Computed values

Cs1 Pt2 Se3 (space group R-3m, no. 166) (on the lattice of CsPt2S3) was studied in HSE06@PBE, where its calculated energy gap equals 1.54 eV.

Cd1 S6 Sb2 Ti1 (space group R3, no. 146) was studied in HSE, where its calculated energy gap equals 1.37 eV.

Within GGA-PBEsol, Hg6S2SeTe3 (space group Cm) is found to have a calculated energy gap of 0.00 eV.

Experimentally, Cd0.5Zn0.5S0.5Se0.5 (wurtzite, P63mc) has a band gap of 2.45 eV (film, 300 K, optical transmission). Cd1 S1 Se1 Zn1 (space group Pmm2, no. 25) was studied in GW (G0W0 from PBE), where its calculated energy gap equals 1.81 eV.

Within HSEsol, a 2D slab of I1 In1 is found to have a calculated energy gap of 2.53 eV.

Within HSE06@PBE, a 2D slab of ordered In<sub>0.5</sub>Ga<sub>0.5</sub>Te is found to have a calculated energy gap of 2.04 eV.

Within r²SCAN, Ga1 Ge2 Sb1 Te5 (space group P3m1, no. 156) (+1.6% biaxial strain in the (0001) plane, other dimensions held) is found to have a calculated energy gap of 0.00 eV.

Si2CGe (space group P3m1) (+3% biaxial strain in the (0001) plane, other dimensions held) was studied in GGA-PBE, where its calculated energy gap equals 0.00 eV.

Within GGA-PBE, a sheet of Nb2Se3Te (+1% biaxial strain in its plane) is found to have a calculated energy gap of 0.00 eV.

In experiments on GaP (zincblende, F-43m), the band gap is 2.25 eV (indirect). Within DFT-LDA, GaP (space group R-3m) is found to have a calculated energy gap of 0.67 eV.

Ge1 O6 Si2 (space group C2, no. 5) was studied in GW (G0W0 from PBE), where its calculated energy gap equals 7.65 eV.

Within GGA-PBEsol, Fe2 Mn1 Pd5 Pt4 (space group Pmmm, no. 47) is found to have a calculated energy gap of 0.00 eV.

Experimentally, Ge2SSe (alloy, Pnma) has a band gap of 1.38 eV (polarised absorption and photoreflectance). Within PBE+SOC, Ge2SSe (space group R-3m) (remark: doubtful: so small a gap may close between the k-points) is found to have a calculated energy gap of 0.05 eV.

Ge2 Sc2 Te5 (space group P-3m1, no. 164) (-3.6% uniaxial strain along [0001]) was studied in DFT-LDA, where its calculated energy gap equals 0.60 eV.

Al1 In1 P1 Sb1 (space group Pmm2, no. 25) was studied in r2SCAN+rVV10, where its calculated energy gap equals 0.49 eV.

Ge1 Si2 (space group P-3m1, no. 164) (-2% biaxial strain in the (0001) plane) was studied in HSE06@PBE, where its calculated energy gap equals 0.92 eV.

Within LAK, a sheet of PbSe is found to have a calculated energy gap of 1.84 eV.

In the lab, As1 Co1 La1 O1 (P4/nmm) at ambient pressure shows a band gap of 0 eV (metallic, no gap). As1 Co1 La1 O1 (space group P4/nmm, no. 129) (at 4 GPa) was studied in r²SCAN, where its calculated energy gap equals 0.00 eV.

Cu1 I1 In1 P1 (space group I2<sub>1</sub>2<sub>1</sub>2<sub>1</sub>, no. 24) was studied in GGA-PBEsol, where its calculated energy gap equals 0.18 eV.

Measurements on Ba1 O6 Sr1 Ti2 (alloy, Pm-3m) find a band gap of 3.46 eV (film, optical absorption edge). Within PBE0, Ba1 O6 Sr1 Ti2 (space group Pm, no. 6) (at 6 GPa) is found to have a calculated energy gap of 4.17 eV.

Within HSE06@PBE, Al1 Ga2 In1 N6 Y2 (space group P1, no. 1) (-1.5% uniaxial strain along [001]) is found to have a calculated energy gap of 3.57 eV.

Within GW (G0W0 from PBEsol), Hf2 O6 Zr1 (space group Immm, no. 71) is found to have a calculated energy gap of 5.05 eV.

Within HSE06@PBE, MgCdS2 (space group R-3m) (at 4 GPa) is found to have a calculated energy gap of 2.44 eV.

ordered Sn<sub>0.5</sub>Si<sub>0.5</sub>O<sub>2</sub> (space group F-43m, no. 216) was studied in B3LYP, where its calculated energy gap equals 4.85 eV.